Simulation summary

At the DFT (r2SCAN) level, Ta2Cd (Fmmm) shows a volume of 18.7 Å³/atom. At the DFT-PBEsol level, CaMgNiGa2 (P4/mmm, #123) shows a volume of 19.7 Å³/atom. According to DFT (r2SCAN), Ir2GaB (Cmcm, #63) has a volume of 12.4 Å³/atom. According to DFT (r2SCAN), NiPdIn2 (Pmm2, #25) ((001)-plane biaxial strain: -1%) has a volume of 16.2 Å³/atom. At the r²SCAN+rVV10 level, CrBrI2 (Cmcm, #63) (remark: not the ground state) shows a volume of 33.1 Å³/atom. According to PET-OMat-S (machine-learned potential), Co2HfZr2S8 (C2/m, #12) has a volume of 18.8 Å³/atom. At the PET-OMat-S (machine-learned potential) level, MgK2SiSe4 (I-42m, #121) shows a volume of 32.4 Å³/atom. At the DFT (LDA) level, Ga7AlAs2Sb6 (Pm, #6) ((001)-plane biaxial strain: +2.4%) shows a volume of 27.1 Å³/atom. At the DFT-PBEsol level, TlPbBr3 (I4/mcm, #140) shows a volume of 36.5 Å³/atom. According to DFT (r2SCAN), PtGe4S3Te2 (I4mm, #107) has a volume of 22.3 Å³/atom. At the HSE06+D3 level, Al2SeSCl2 (Pm, #6) (+1.2% [010] uniaxial strain) shows a volume of 25.5 Å³/atom. According to rMS-RPBEl, Lu2C (P-3m1, #164) has a volume of 21.3 Å³/atom. At the PET-OMat-S (machine-learned potential) level, HfZrMoO6 (Cm, #8) shows a volume of 11.5 Å³/atom. According to DFT (r2SCAN), ScBN2 (C2/m) (+1% uniaxial strain along [100]) has a volume of 9.3 Å³/atom. At the DFT-PBEsol level, MgMn2B2 (I4/mmm, #139) shows a volume of 9.8 Å³/atom. According to DFT-PBEsol, Ga3Al4N3As4 (Imm2) has a volume of 16.9 Å³/atom. At the DFT (r2SCAN) level, WTi5Al2 (P-4m2, #115) shows a volume of 16.3 Å³/atom. According to DFT-PBEsol, Sr3Sn2O7 (Cmcm, #63) has a volume of 14.1 Å³/atom. As measured, it has a volume of 14.12 Å³/atom (diffraction). At the SevenNet-0 (machine-learned potential) level, BaSrLaTaO6 (Cm) shows a volume of 16.0 Å³/atom. At the rev-vdW-DF2 level, AlIn3N3As (Pm, #6) shows a volume of 16.9 Å³/atom. According to PET-OMat-S (machine-learned potential), Mn2Fe3Zn4 (P-3m1, #164) (external pressure of 12 GPa) has a volume of 11.4 Å³/atom. According to DFT-PBEsol, Zn2GeVAs4 (I-42m) (remark: not the ground state) has a volume of 22.1 Å³/atom. At the SevenNet-0+D3(BJ) (machine-learned potential) level, epsilon-bismuth(III) oxide (Pccn, #56) (+1% [100] uniaxial strain) shows a volume of 17.3 Å³/atom. Experiment gives unstrained Bi2O3 (Pccn) a volume of 17.62 Å³/atom (293 K, diffraction). According to DFT (r2SCAN), AcLaTl2Te3Se (C2/m, #12) ((001)-plane biaxial strain: +0.5%) has a volume of 38.4 Å³/atom.